[HSE06] CaCr2Se4 (space group P2/m), vanadium replacing Cr (site 2 of 2), 1 in every 8 substituted: computed largest energy gap near the Fermi level = 1.023 eV, computed energy separation between the highest filled and lowest empty states = 1.023 eV, net spin magnetic moment per cell = 23 Bohr magnetons, maximum local spin moment = 3.176 Bohr magnetons
[HSE06] MgPb2SnTe4 (space group P2/m), neutral Mg-on-Pb antisite (site 2 of 2), 32 atoms per supercell: computed largest energy gap near the Fermi level = 0.544 eV, computed energy separation between the highest filled and lowest empty states = 0.544 eV
[HSE06] kesterite Cu2ZnGeS4 (space group I-4), In substituting for Cu (site 1 of 2), 1 in 8: computed largest energy gap near the Fermi level = 1.109 eV, computed energy separation between the highest filled and lowest empty states = 0.000 eV; vs measured: undoped Cu2ZnGeS4 (I-4): band gap = 2.11 eV (10 K, optical transmission)
[PBEsol] ordered In0.5Al0.5Se (space group Cc), neutral Ar interstitial, 32 atoms per supercell: computed largest energy gap near the Fermi level = 0.481 eV, computed energy separation between the highest filled and lowest empty states = 0.481 eV
[HSE06] Na2TiTeO6 (space group R-3), neutral Ti-on-Te antisite, 40 atoms per supercell (remark: doubtful: the run may have ended in a false, metastable or unconverged electronic or spin state): computed largest energy gap near the Fermi level = 2.966 eV, computed energy separation between the highest filled and lowest empty states = 0.000 eV, net spin magnetic moment per cell = 0.500 Bohr magnetons, maximum local spin moment = 0.090 Bohr magnetons
[r2SCAN] ordered Hg0.75Zn0.25S (space group P-43m), neutral interstitial S, 32 atoms per supercell: computed largest energy gap near the Fermi level = 0.249 eV, computed energy separation between the highest filled and lowest empty states = 0.249 eV
[vdW-DF3-opt1] Ti2Si3C5 (space group Imm2): computed largest energy gap near the Fermi level = 0.945 eV, computed energy separation between the highest filled and lowest empty states = 0.945 eV
[TM] Hg3Zn3S4Se2 (space group Pmm2), Cu replacing Zn (site 3 of 3), 1 in every 6 substituted: computed largest energy gap near the Fermi level = 0.233 eV, computed energy separation between the highest filled and lowest empty states = 0.000 eV
[MN12-SX] Pb2Cd2S3Te (space group P1), neutral Cd-on-Pb antisite (next to 5 S and 1 Te), 32 atoms per supercell: computed largest energy gap near the Fermi level = 1.475 eV, computed energy separation between the highest filled and lowest empty states = 1.475 eV
[DD-RSH-CAM] HfTi3Si2C6 (space group P3m1), Ta replacing Hf, 1 in every 4 substituted (remark: doubtful: the k-mesh, or the interpolation on it, may be too coarse): computed largest energy gap near the Fermi level = 0.985 eV
[PBEsol0] CdHg3Se3Te (space group R3m), S replacing Te, 1 in every 4 substituted: computed largest energy gap near the Fermi level = 0.754 eV, computed energy separation between the highest filled and lowest empty states = 0.754 eV
[r2SCAN+D4] Ga5Al3As4Sb4 (space group Cm), neutral As-on-Sb antisite (site 3 of 4), 32 atoms per supercell: computed largest energy gap near the Fermi level = 0.437 eV, computed energy separation between the highest filled and lowest empty states = 0.437 eV
[HSE06] HgZn3S3Te (space group P3m1), P replacing S (next to 3 Hg and 1 Zn), 1 in every 12 substituted: computed largest energy gap near the Fermi level = 0.970 eV, computed energy separation between the highest filled and lowest empty states = 0.000 eV
[revPBE0] Cs2Sb (space group Pnma): computed largest energy gap near the Fermi level = 1.538 eV, computed energy separation between the highest filled and lowest empty states = 1.538 eV
[r2SCAN] MgCd3Hg4Te8 (space group Pm): computed largest energy gap near the Fermi level = 0.455 eV, computed energy separation between the highest filled and lowest empty states = 0.455 eV
[HISS] Ba4Ta2O9 (space group P6_3/m), Ag replacing Ta, 1 in every 4 substituted (remark: doubtful): computed largest energy gap near the Fermi level = 3.662 eV
[HSE06] Sc2Ga2AlN5 (space group C2/m), neutral O interstitial, 30 atoms per supercell: computed largest energy gap near the Fermi level = 2.715 eV, computed energy separation between the highest filled and lowest empty states = 2.715 eV
[r2SCAN+rVV10] iron dititanate (space group P-1), neutral O vacancy (next to 1 Fe and 3 Ti), 32 atoms per supercell (remark: doubtful): computed largest energy gap near the Fermi level = 0.504 eV
[HSE06] barite-type barium chromate, vanadium replacing Cr, 1 in every 8 substituted: computed largest energy gap near the Fermi level = 2.279 eV, computed energy separation between the highest filled and lowest empty states = 2.279 eV, net spin magnetic moment per cell = 1 Bohr magnetons, maximum local spin moment = 0.750 Bohr magnetons; vs measured: undoped BaCrO4 (Pnma): band gap = 2.63 eV (powder, UV-visible diffuse reflectance)
[HSE06] Cd2HgSeTe2 (space group C2), P replacing Te, 1 in every 8 substituted: computed largest energy gap near the Fermi level = 0.752 eV, computed energy separation between the highest filled and lowest empty states = 0.000 eV
[HSE06] ZrSn3S4Se4 (space group C2/m), Br replacing S (next to 2 Sn and 1 Zr), 1 in every 8 substituted: computed largest energy gap near the Fermi level = 0.717 eV, computed energy separation between the highest filled and lowest empty states = 0.000 eV
[HSE06] wurtzstannite CZTS, Nb replacing Sn, 1 in every 4 substituted (remark: doubtful): computed largest energy gap near the Fermi level = 1.058 eV
[LDA] Cd5Zn2STe6 (space group P1), Sb substituting for Te (site 6 of 6), 1 in 12: computed largest energy gap near the Fermi level = 0.452 eV, computed energy separation between the highest filled and lowest empty states = 0.000 eV
[DD-PBE0] SnWO5 (space group C2), Bi replacing Sn, 1 in every 4 substituted (remark: doubtful: a hybrid seldom loses a moment, so this one has probably kept a false state from its start): computed largest energy gap near the Fermi level = 1.302 eV, computed energy separation between the highest filled and lowest empty states = 0.000 eV, net spin magnetic moment per cell = 0.000 Bohr magnetons, maximum local spin moment = 0.000 Bohr magnetons